[DFT (r2SCAN)] YPbH in P-6m2: volume per atom = 20.2 Å³/atom
[r²SCAN+rVV10] K2NiTe4 in I4/m: volume per atom = 34.8 Å³/atom
[DFT (r2SCAN)] K8Cr4UO18(NO3)2 in P-1: volume per atom = 16.0 Å³/atom
[DFT (r2SCAN)] Mg3Cd2N in P-3m1: volume per atom = 18.1 Å³/atom
[r²SCAN+rVV10] Nb2TeI3 in C2/m: volume per atom = 30.3 Å³/atom
[r²SCAN+rVV10] NbS2Cl2 in Cc: volume per atom = 22.6 Å³/atom; vs experiment: NbS2Cl2 (C2/m): volume 21.90 Å³/atom (diffraction)
[DFT (r2SCAN)] TlCuBe2Te4 in Pc: volume per atom = 26.6 Å³/atom
[DFT (r2SCAN)] LiTi3N4 in I4/mmm: volume per atom = 9.2 Å³/atom
[r²SCAN+rVV10] Pt2ZrSe6 in P-3m1: volume per atom = 23.8 Å³/atom
[DFT (r2SCAN)] NbAsO4 in C2/c: volume per atom = 13.2 Å³/atom
[DFT (PBEsol)] MgIr2Si in Fm-3m: volume per atom = 13.3 Å³/atom
[hybrid DFT (HSE06)] ordered CaSe0.5S0.5 in R-3m: volume per atom = 24.6 Å³/atom